Calculated properties

We ran DFT (PBEsol) on ZnSn₃ (I4/mmm, tetragonal) and found that its atomic volume is 23.8 Å³/atom.
We ran SevenNet-0 (machine-learned potential) on CuGeF₆ (P1̄, triclinic) ((001) biaxial strain, ε_∥ = -1.5%, ε_⊥ = 0) (remark: without LO-TO splitting) and found that its ω_max(Γ) is 588 cm-1.
We ran DFT-LDA on Mo₂RuCu (Fm3̄m, cubic) (remark: without LO-TO splitting) and found that its ω_max(Γ) is 188 cm-1.
We ran HSE06 hybrid DFT on WPdNi₄ (F4̄3m, cubic) and found that its atomic volume is 11.7 Å³/atom.
When BeZn₂SSe₂ (Imm2, orthorhombic) is calculated with DFT (PBEsol), the K_0 is 74 GPa.
When Hf₄RhIn (P4/mmm, tetragonal) (+2.4% (001) biaxial strain) is calculated with r2SCAN meta-GGA, the minimum optical phonon frequency ω_min at the Γ point (imaginary modes negative) is 55.35 cm-1.
We ran HSE12s on L10 VPt ((100) biaxial strain, ε_∥ = +4.5%, ε_⊥ = 0) and found that its calculated band-gap energy is 0.00 eV.
When Sc₂InN₃ (I4/mmm, tetragonal) (at p = 10 GPa) is calculated with PET-OMat-S+D3(BJ) (machine-learned potential), the orientation-averaged phonon thermal conductivity at room temperature is 24.11 W m-1 K-1, the κ_L perpendicular to c at room temperature is 28.08 W m-1 K-1 and the average lattice thermal conductivity of the isotopically pure crystal at room temperature is 24.15 W m-1 K-1.
We ran DFT (PBEsol) on Ru (Fm-3m) and found that its atomic volume is 13.4 Å³/atom. Experimentally, Ru (P63/mmc) has a volume of 13.57 Å³/atom (diffraction).
We ran r2SCAN meta-GGA on ordered CoPt₄Zn₀.₅Cd₀.₅ (I4/mmm, tetragonal) (at p = 15 GPa) and found that its calculated band-gap energy is 0.00 eV.
We ran HSE06 hybrid DFT on PbSi₄GeC₄ (Cm, monoclinic) and found that its atomic volume is 13.3 Å³/atom.
When CaAuSb (P63mc) is calculated with PET-OMat-S (machine-learned potential) (remark: without LO-TO splitting), the ω_max(Γ) is 190 cm-1.
We ran PBEsol+DMFT on Ag2CoSnS4 (I-42m) (+0.8% biaxial strain in the (100) plane) and found that its largest persistent d-electron local moment in the paramagnet is 2.838 μ_B and its largest instantaneous d-electron local moment is 2.878 μ_B.
When In3Ga3As2P4 (Pmm2) is calculated with r2SCAN meta-GGA (remark: without LO-TO splitting), the ω_max(Γ) is 356 cm-1.
We ran r2SCAN meta-GGA on Sr₂Nb₂S₇ (Cmc2₁, orthorhombic) and found that its hole effective mass (harmonic mean over directions) is 1.193 m0.
When CaMn2P2 (P-3m1) (+1.5% uniaxial strain along [0001]) is calculated with HSE06 hybrid DFT, the magnetic moment is 2.00 μB/atom.
We ran DFT (PBEsol) on MgLaSn (I4/mmm, tetragonal) and found that its density of states N(E) averaged over approximately E_F ± 0.2 eV is 0.536 states/eV per atom, its Hill shear modulus is 33.83 GPa, its Hill-averaged Young's modulus is 84.14 GPa, its elastic constant C11 is 97.34 GPa, its elastic constant C12 is 50.90 GPa and its elastic constant C13 is 21.06 GPa.
We ran r2SCAN+rVV10 on Sr2Ni2Si5Ge (Amm2) (at 2 GPa) and found that its density of states N(E) averaged over approximately E_F ± 0.2 eV is 0.285 states/eV per atom.
We ran rVV10 on Hf2VSSe5 (P3m1) and found that its K_0 is 38 GPa.
We ran SevenNet-l3i5 (machine-learned potential) on NiPdAu₂Sn₈ (I4/mmm, tetragonal) and found that its maximum phonon frequency at Γ (simulation cell) is 109.8 cm-1 and its ΔH_mix relative to PdAuSn₄ (P4/mmm) and NiAuSn₄ (P4/mmm) is -0.440 meV/atom.
We ran HSE06 hybrid DFT on YRu₂GeP (I4mm, tetragonal) and found that its calculated band-gap energy is 0.00 eV.
We ran HLE17 on NbIrSi (F4̄3m, cubic) and found that its calculated band-gap energy is 0.46 eV.
We ran r2SCAN+SOC on nickel phosphorus triselenide (C2/m, monoclinic) (+3.6% (001) biaxial strain) (remark: not the ground state) and found that its maximum site-projected spin moment is 1.364 μ_B and its maximum magnitude of the site-projected orbital moment is 0.072 μ_B.
We ran DFT (PBEsol) on YAlC (Cmcm) and found that its ΔE_f is -0.45 eV/atom.